First-principles data

Compound & Symmetry & Case & Method & Result & experiment \\
\hline
stannic sulfide (SnS$_{2}$) & Fd-3m & - & r2SCAN & polycrystalline Poisson's ratio ν (Hill average) 0.255; longitudinal sound speed in the polycrystalline material 4.344 km/s; transverse elastic wave velocity in the polycrystal 2.491 km/s; Debye temperature from elastic constants 287.4 K & - \\
elemental silicon (Si) & - & - & LDA & polycrystalline Poisson's ratio ν (Hill average) 0.223; theoretical Vickers hardness (H$_{v}$, empirical model) 9.940 GPa; longitudinal sound speed in the polycrystalline material 8.799 km/s; transverse elastic wave velocity in the polycrystal 5.255 km/s; Debye temperature from elastic constants 642.6 K & Poisson's ratio = 0.28 (cubic), Vickers hardness = 11.7 GPa (175 g load), longitudinal speed of sound = 8429 m/s, or 8.429 km/s, transverse speed of sound = 5.3 km/s (cubic), Debye temperature = 658 K (diamond, below 4 K) \\
strontium diiodide (SrI$_{2}$) & Fm-3m & - & PW91 & polycrystalline Poisson's ratio ν (Hill average) 0.357; longitudinal sound speed in the polycrystalline material 2.818 km/s; transverse elastic wave velocity in the polycrystal 1.327 km/s; Debye temperature from elastic constants 126.3 K & - \\
AuCu3-type YSn3 & Pm-3m & - & r2SCAN & polycrystalline Poisson's ratio ν (Hill average) 0.371; longitudinal sound speed in the polycrystalline material 3.483 km/s; transverse elastic wave velocity in the polycrystal 1.579 km/s; Debye temperature from elastic constants 179.1 K & Debye temperature = 210 K (calorimetric) \\
zinc blende germanium carbide & F-43m & - & GFN1-xTB (tight binding) & polycrystalline Poisson's ratio ν (Hill average) 0.222; theoretical Vickers hardness (H$_{v}$, empirical model) 16.39 GPa; longitudinal sound speed in the polycrystalline material 7.324 km/s; transverse elastic wave velocity in the polycrystal 4.379 km/s; Debye temperature from elastic constants 623.0 K & - \\
cubic CsSnBr3 & Pm-3m & - & vdW-DF-cx & polycrystalline Poisson's ratio ν (Hill average) 0.303; longitudinal sound speed in the polycrystalline material 2.937 km/s; transverse elastic wave velocity in the polycrystal 1.561 km/s; Debye temperature from elastic constants 152.0 K & - \\
rock salt hafnium(III) nitride & Fm-3m & - & PBE & polycrystalline Poisson's ratio ν (Hill average) 0.255; longitudinal sound speed in the polycrystalline material 5.939 km/s; transverse elastic wave velocity in the polycrystal 3.404 km/s; Debye temperature from elastic constants 496.6 K & Poisson's ratio = 0.28 (sound velocity), Debye temperature = 421 K (calorimetric) \\
NaI & Fm-3m & - & r2SCAN & polycrystalline Poisson's ratio ν (Hill average) 0.254; longitudinal sound speed in the polycrystalline material 2.885 km/s; transverse elastic wave velocity in the polycrystal 1.658 km/s; Debye temperature from elastic constants 169.5 K & Poisson's ratio = 0.27 (cubic, polycrystal, 293 K), longitudinal speed of sound = 2.731 km/s (NaCl structure, polycrystal, derived from elastic constants and density, VRH average), transverse speed of sound = 1.518 km/s (NaCl structure, polycrystal, derived from elastic constants and density, VRH average), Debye temperature = 164 K (cubic, single crystal) \\
Mg3GaN & Pm-3m & - & PBEsol & polycrystalline Poisson's ratio ν (Hill average) 0.215; longitudinal sound speed in the polycrystalline material 6.682 km/s; transverse elastic wave velocity in the polycrystal 4.026 km/s; Debye temperature from elastic constants 532.3 K & - \\
B2 caesium bromide & - & - & PBEsol & polycrystalline Poisson's ratio ν (Hill average) 0.250; longitudinal sound speed in the polycrystalline material 2.485 km/s; transverse elastic wave velocity in the polycrystal 1.434 km/s; Debye temperature from elastic constants 140.6 K & Poisson's ratio = 0.266 (CsCl structure, polycrystal, 298 K, Voigt-Reuss-Hill average of single-crystal constants, from single-crystal elastic constants), longitudinal speed of sound = 2.464 km/s (CsCl structure, polycrystal, derived from elastic constants and density, VRH average), transverse speed of sound = 1.413 km/s (CsCl type, single crystal, 286 K, Hill average of single-crystal constants, ultrasonic pulse), Debye temperature = 123 K (CsCl structure, 298 K, from Debye-Waller factors, X-ray/neutron diffraction or Mossbauer) \\
Hf$_{4}$CN$_{3}$ & Pm-3m & at 7.5 GPa & RPBE & polycrystalline Poisson's ratio ν (Hill average) 0.232; longitudinal sound speed in the polycrystalline material 6.251 km/s; transverse elastic wave velocity in the polycrystal 3.694 km/s; Debye temperature from elastic constants 536.1 K & - \\
Cd$_{4}$Te$_{3}$Se & P-43m & - & LDA & polycrystalline Poisson's ratio ν (Hill average) 0.358; longitudinal sound speed in the polycrystalline material 3.398 km/s; transverse elastic wave velocity in the polycrystal 1.597 km/s; Debye temperature from elastic constants 169.2 K & - \\
La$_{3}$Sn & Pm-3m & - & PBE+D3(BJ) & polycrystalline Poisson's ratio ν (Hill average) 0.259; longitudinal sound speed in the polycrystalline material 3.387 km/s; transverse elastic wave velocity in the polycrystal 1.931 km/s; Debye temperature from elastic constants 204.4 K & - \\
AlB$_{3}$P$_{4}$ & P-43m & - & GFN1-xTB (tight binding) & polycrystalline Poisson's ratio ν (Hill average) 0.243; theoretical Vickers hardness (H$_{v}$, empirical model) 11.56 GPa; longitudinal sound speed in the polycrystalline material 9.226 km/s; transverse elastic wave velocity in the polycrystal 5.372 km/s; Debye temperature from elastic constants 730.4 K & - \\
ZnO & F-43m & - & LDA & polycrystalline Poisson's ratio ν (Hill average) 0.380; longitudinal sound speed in the polycrystalline material 6.090 km/s; transverse elastic wave velocity in the polycrystal 2.676 km/s; Debye temperature from elastic constants 399.4 K & ZnO (P63mc): Poisson's ratio = 0.36 (polycrystal, 298 K), longitudinal speed of sound = 6.33 km/s, transverse speed of sound = 2.73 km/s (303 K); ZnO (wurtzite, P63mc): Debye temperature = 400 K (300 K) \\
titanium(IV) oxide (TiO$_{2}$) & Fd-3m & - & PBEsol & polycrystalline Poisson's ratio ν (Hill average) 0.224; longitudinal sound speed in the polycrystalline material 7.639 km/s; transverse elastic wave velocity in the polycrystal 4.557 km/s; Debye temperature from elastic constants 654.8 K & TiO2 (phase not stated): Poisson's ratio = 0.28 (polycrystal, 298 K), Debye temperature = 760 K (limit as T approaches 0 K); TiO2 (rutile, P42/mnm): longitudinal speed of sound = 9400 m/s (average value), transverse speed of sound = 5.04 km/s (isotropic polycrystalline average) \\
PbCNi$_{3}$ & Pm-3m & - & LDA & polycrystalline Poisson's ratio ν (Hill average) 0.384; longitudinal sound speed in the polycrystalline material 4.983 km/s; transverse elastic wave velocity in the polycrystal 2.162 km/s; Debye temperature from elastic constants 323.1 K & - \\
B3 beryllium selenide & - & - & LDA & polycrystalline Poisson's ratio ν (Hill average) 0.225; longitudinal sound speed in the polycrystalline material 5.988 km/s; transverse elastic wave velocity in the polycrystal 3.566 km/s; Debye temperature from elastic constants 462.2 K & - \\
simple cubic elemental antimony & - & - & PBE & polycrystalline Poisson's ratio ν (Hill average) 0.297 & Sb (rhombohedral, R-3m): Poisson's ratio = 0.33 (polycrystal, derived from measured elastic moduli) \\
L12 NbCo$_{3}$ & - & - & PBEsol & polycrystalline Poisson's ratio ν (Hill average) 0.263; longitudinal sound speed in the polycrystalline material 6.878 km/s; transverse elastic wave velocity in the polycrystal 3.903 km/s; Debye temperature from elastic constants 572.3 K & - \\
sulvanite copper niobium sulfide & - & - & PBEsol & polycrystalline Poisson's ratio ν (Hill average) 0.243; longitudinal sound speed in the polycrystalline material 4.428 km/s; transverse elastic wave velocity in the polycrystal 2.579 km/s; Debye temperature from elastic constants 314.7 K & - \\
CsBaI$_{3}$ & Pm-3m & with the lattice vectors of CsPbI$_{3}$ & PBE & polycrystalline Poisson's ratio ν (Hill average) 0.380 & - \\
RbSnBr3 & Pm-3m & - & PBE & polycrystalline Poisson's ratio ν (Hill average) 0.319; longitudinal sound speed in the polycrystalline material 2.881 km/s; transverse elastic wave velocity in the polycrystal 1.487 km/s; Debye temperature from elastic constants 144.5 K & - \\
magnesium monoxide (MgO) & - & - & LDA & polycrystalline Poisson's ratio ν (Hill average) 0.187; longitudinal sound speed in the polycrystalline material 9.778 km/s; transverse elastic wave velocity in the polycrystal 6.066 km/s; Debye temperature from elastic constants 956.7 K & Poisson's ratio = 0.185 (isotropic average of measured elastic constants), longitudinal speed of sound = 9.5 km/s (298 K), transverse speed of sound = 6.03 km/s (295 K, Voigt-Reuss-Hill average of measured elastic constants), Debye temperature = 946 K (calorimetric, low-temperature limit) \\
fluorite cadmium difluoride & - & - & LDA+U & polycrystalline Poisson's ratio ν (Hill average) 0.370; longitudinal sound speed in the polycrystalline material 5.145 km/s; transverse elastic wave velocity in the polycrystal 2.334 km/s; Debye temperature from elastic constants 337.4 K & Poisson's ratio = 0.358 (fluorite, 295 K, Hill average of single-crystal constants, ultrasonic pulse), longitudinal speed of sound = 4.838 km/s (fluorite, 295 K, Hill average of single-crystal constants, ultrasonic pulse), transverse speed of sound = 2.274 km/s (fluorite, 295 K, Hill average of single-crystal constants, ultrasonic pulse), Debye temperature = 321.9 K (fluorite, 295 K, from elastic constants, Hill average of single-crystal constants, ultrasonic pulse) \\
B2 AlPd & Pm-3m & - & PBE & polycrystalline Poisson's ratio ν (Hill average) 0.351; longitudinal sound speed in the polycrystalline material 5.425 km/s; transverse elastic wave velocity in the polycrystal 2.596 km/s; Debye temperature from elastic constants 356.1 K & - \\
pyrite platinum diphosphide & - & - & r2SCAN & polycrystalline Poisson's ratio ν (Hill average) 0.221; longitudinal sound speed in the polycrystalline material 6.369 km/s; transverse elastic wave velocity in the polycrystal 3.813 km/s; Debye temperature from elastic constants 502.6 K & - \\
AlP & F-43m & on the lattice of AlAs & PBE+D3(BJ) & polycrystalline Poisson's ratio ν (Hill average) 0.157; longitudinal sound speed in the polycrystalline material 7.251 km/s; transverse elastic wave velocity in the polycrystal 4.626 km/s; Debye temperature from elastic constants 530.9 K & unstrained AlP (F-43m): Debye temperature = 687 K (300 K) \\
double perovskite LiSr$_{2}$ReO$_{6}$ & Fm-3m & - & PBEsol & polycrystalline Poisson's ratio ν (Hill average) 0.262; longitudinal sound speed in the polycrystalline material 5.295 km/s; transverse elastic wave velocity in the polycrystal 3.007 km/s; Debye temperature from elastic constants 436.0 K & - \\
rock salt lead monoselenide & Fm-3m & - & PBEsol & polycrystalline Poisson's ratio ν (Hill average) 0.263; longitudinal sound speed in the polycrystalline material 3.361 km/s; transverse elastic wave velocity in the polycrystal 1.906 km/s; Debye temperature from elastic constants 207.0 K & Poisson's ratio = 0.291 (isotropic average of measured elastic constants), longitudinal speed of sound = 3200 m/s, or 3.2 km/s (300 K, ultrasonic pulse-echo), transverse speed of sound = 1750 m/s (300 K, ultrasonic pulse-echo), Debye temperature = 138 K (200 K, calorimetric) \\
ScN & Fm-3m & on the lattice of TiN & r²SCAN+rVV10 & polycrystalline Poisson's ratio ν (Hill average) 0.252; longitudinal sound speed in the polycrystalline material 12.15 km/s; transverse elastic wave velocity in the polycrystal 6.996 km/s; Debye temperature from elastic constants 1095 K & unstrained ScN (Fm-3m): Debye temperature = 721 K \\
B2 IrAl & - & - & PBE & polycrystalline Poisson's ratio ν (Hill average) 0.326; longitudinal sound speed in the polycrystalline material 5.163 km/s; transverse elastic wave velocity in the polycrystal 2.626 km/s; Debye temperature from elastic constants 366.0 K & - \\